DFT results

We ran HSE03+SOC on ZnAsS (space group Pmn21) and found that its calculated band gap is 0.00 eV.

We ran hybrid DFT (HSE06) on Be2SnGeBi2As2 (space group C2) and found that its formation enthalpy is 0.02 eV per atom.

We ran hybrid DFT (HSE06) on Lu2OSeF2 (space group R-3m) and found that its calculated band gap is 3.78 eV.

We ran DFT (r2SCAN) on Rb3K2AgSb2 (space group R-3m) (remark: doubtful) and found that its harmonic average of the effective mass of holes over crystal directions is 1.060 m_0.

We ran DFT (LDA) on YLaKRbO4 (space group P2/m) and found that its compression modulus is 87 GPa.

We ran PET-MAD-S 1.6 (machine-learned potential) on Nb5TaC3 (space group R3) and found that its arithmetic mean of the Voigt and Reuss shear moduli is 68.48 GPa, its VRH Young's modulus is 185.3 GPa, its elastic stiffness c11 is 360.0 GPa, its elastic stiffness c12 is 122.4 GPa, its elastic stiffness c13 is 141.1 GPa and its elastic stiffness c33 is 359.7 GPa.

When ZnHgBe2Te4 (space group P3m1) is calculated with DFT (r2SCAN), the atomic volume is 27.1 Å³/atom.

When K3SbS3 (space group R3m) is calculated with AM05 (remark: doubtful: it includes the strain energy of another functional's geometry), the formation enthalpy is -0.87 eV per atom.

We ran DFT (PBEsol) on La2SeSHF (space group P-6m2) (2 + 2 superlattice) and found that its formation enthalpy is -2.34 eV per atom.

We ran hybrid DFT (HSE06) on Ga2Ru (space group Fddd) ((001) biaxial strain, ε = +2.25%) and found that its calculated minimum vertical band gap is 1.478 eV.

We ran GFN1-xTB (tight binding) on SiGe (space group Imm2) (-2.4% biaxial strain in the (001) plane) and found that its lowest optical-branch frequency at the BZ center (negative for an imaginary mode) is 76.84 cm^-1.

We ran OFR2 on SnHf2 (space group I4/mcm) and found that its formation enthalpy is -0.32 eV per atom.

We ran DFT (r2SCAN) on Al4CO4 (space group Cmc21) (ε_[001] = +0.75%, uniaxial) (remark: without LO-TO splitting) and found that its top zone-centre optical mode is 917 cm^-1.

When AlSi2HS (space group P3m1) is calculated with rev-vdW-DF2 (remark: doubtful), the harmonic average of the effective mass of holes over crystal directions is 0.294 m_0.

When Ni4Mo (space group I4/m) is calculated with BEEF-vdW, the atomic volume is 11.8 Å³/atom. As measured, it has a volume of 11.66 Å³/atom (diffraction).

We ran DFT (PBEsol) on GaAuSe2 (space group P42/m) ((110) biaxial strain, ε = -1%) and found that its calculated minimum vertical band gap is 2.442 eV.